DFT results

compound  space group  system  theory  remark  result  experimental value
Pd3TaTi2SiGe2  #6  -  SevenNet-0 (machine-learned potential)  -  bulk modulus B_0 149 GPa  -
Au  Im-3m  (111) surface, 8.4 Å film  PET-OMat-S (machine-learned potential)  -  specific surface energy 0.9 J/m2  Au (fcc, Fm-3m): mean surface energy = 1.4 J/m²
ordered Sc0.75Al0.25N  #166  point defect S_{N} (next to 6 Sc), 25% S doping  DFT (PBEsol)  -  lattice parameter a 3.180 angstrom; length of lattice vector c 32.21 angstrom; average of the 6 shortest interatomic distances from the doping site 2.543 angstrom; volume change per atom 12.62 %  -
ordered PdSi0.5Ge0.5  #26  -  DFT (PBEsol)  -  D(E) averaged from about 0.4 eV below to about 0.4 eV above E_F 0.268 states/eV per atom; PdSi–PdGe mixing energy (Pnma endmembers as reference) 13.21 meV atom⁻¹  -
orthorhombic osmium diboride(100)  -  thickness t = 8.7 Å  DFT (PBE)  -  D(E) averaged from about 0.2 eV below to about 0.2 eV above E_F 0.254 states/eV per atom  -
D022 niobium trialuminide  #139  point defect Zr_{Nb}, 1 out of 9  MACE-MPA-0 (machine-learned potential)  -  energy of substitution -0.1 eV  -
PdPtSi  #119  -  DFT (PBEsol)  -  bulk modulus B_0 207 GPa  -
SnSr2S4  #40  neutral point defect V_{Sr} (8-fold site), supercell size: 28 atoms, reference: pure elements  DFT-LDA  doubtful: it includes the strain energy of another functional's geometry  formation energy 7.9 eV  -
Cu3Au-type Rh3Hf  -  -  DFT (PBE)  -  lattice parameter a 3.946 angstrom  a = 3.911 Å (diffraction)
Rh3Te2  #63  -  DFT (PBEsol)  -  lattice parameter a 3.696 angstrom; cell parameter along the b axis 12.36 angstrom; length of lattice vector c 7.713 angstrom; density ρ 10.63 g/cm³; avg. NN distance r_NN 2.631 angstrom; shortest interatomic distance 2.612 angstrom  a = 3.697, b = 12.446, c = 7.694 Å (diffraction, on the paper's own axes)
monoclinic ZrO2  P21/c  -  DFT-LDA  doubtful: it includes the strain energy of another functional's geometry  ΔE_f -3.8 eV/atom  formation enthalpy = -1080 kJ/mol (monoclinic, 298 K)
TiMg2GeO6  #146  neutral point defect Mg_{Ge}, calculated in a cell of 40 atoms  AM05  -  net spin magnetization integrated over the cell 2 μB; largest single-site spin moment (m_max) 0.214 μB  -
TiZrGeSi3  #5  -  DFT (r2SCAN)  -  volume per atom 16 A^3/atom  -
galena (lead(II) sulfide)  -  (110)-oriented surface, thickness t = 18.8 Å  optB86b-vdW  -  electron affinity (EA) 4.3 eV  PbS (Fm-3m): electron affinity = 4.6 eV (300 K)
ZnMg5O6  #10  point defect P_{O} (site 1 of 4), 1 out of 12  DFT (PBE)  -  lattice parameter a 5.307 angstrom; cell parameter along the b axis 3.123 angstrom; length of lattice vector c 7.659 angstrom; average of the 6 shortest interatomic distances from the doping site 2.365 angstrom; volume change per atom 9.245 %  -
LaTaO4  C2/c  -  DFT (PBEsol)  -  lattice parameter a 7.177 angstrom; cell parameter along the b axis 11.38 angstrom; length of lattice vector c 5.120 angstrom; density ρ 7.853 g/cm³; avg. NN distance r_NN 1.985 angstrom; angle between the a and c axes of the conventional cell 129.0 °  -
GeSi2N4(010)  #11  thickness t = 5.9 Å  PBE0@PBE  -  VBM depth below vacuum 7.4 eV  -
K6ZnS4  P63mc  As substituting for S (7-fold site), 12.5% As  PW91  -  theoretical widest gap in the density of states around E_F 1.403 eV; theoretical occupied-unoccupied gap 0.000 eV  -
TiN (titanium nitride)  -  (110)-oriented surface, thickness t = 6.0 Å  DFT (PBE)  -  work function φ 3.3 eV  TiN (Fm-3m): work function = 4.7 eV
D019 SnNi3(0001)  -  thickness t = 10.6 Å  DFT (PBE)  -  work function φ 4.7 eV  -
Ga6PSb5  #1  neutral point defect Ga_{Sb} (site 5 of 5), calculated in a cell of 24 atoms  DFT-LDA  -  theoretical occupied-unoccupied gap 0.000 eV  -
MgO (magnesium oxide)  -  (001)-oriented surface, thickness t = 4.3 Å  HSE06@PBE  -  theoretical E_g^dir 4.827 eV  bulk MgO (Fm-3m): band gap = 7.8 eV (direct)
PtIrSi2(010)  #11  thickness t = 3.5 Å  DFT (PBEsol)  -  avg. NN distance r_NN 2.350 angstrom; height difference between the highest and lowest nuclei in the film 2.427 angstrom; shortest interatomic distance 2.340 angstrom  -
ordered Hf0.5Zr0.5N  #129  point defect Sn_{Hf} (site 1 of 2), 25% Sn doping  DFT (PBEsol)  -  D(E) averaged from about 0.4 eV below to about 0.4 eV above E_F 0.274 states/eV per atom  -